crystal	space group	case	functional	remark	result	experiment
ScInS2	R3m	-	r2SCAN	-	mean electron mass 0.37 electron masses	-
downeyite (SeO2)	-	under +2.25% shear between [110] and [001]	rVV10	-	lowest optical phonon at the zone centre (negative if imaginary) 29.87 cm⁻¹	-
Rb2CaCl2Br2	I4/mmm	-	SCAN+rVV10	-	mean electron mass 0.40 electron masses	-
BaMg3La2	P4/mmm	-4.5% axial strain in the [110] direction	r2SCAN	-	lowest optical phonon at the zone centre (negative if imaginary) 55.94 cm⁻¹	-
Sc2Sn2O7	C2/m	-	PBEsol	-	volume 14.3 Å³ per atom	-
RbAuS2	P4/mbm	-	PBEsol+D3(BJ)	-	volume 24.4 Å³ per atom	-
PbCd3S4	Cm	+3% biaxial strain in the (100) plane, other dimensions held	PBEsol	without LO-TO splitting	top optical phonon 290 cm⁻¹	-
wurtzite ZnO	-	-	HISS	without LO-TO splitting	top optical phonon 576 cm⁻¹	highest zone-centre phonon = 552 cm⁻¹ (the silent B1 mode, at 10 K, by inelastic neutron scattering, on a single crystal)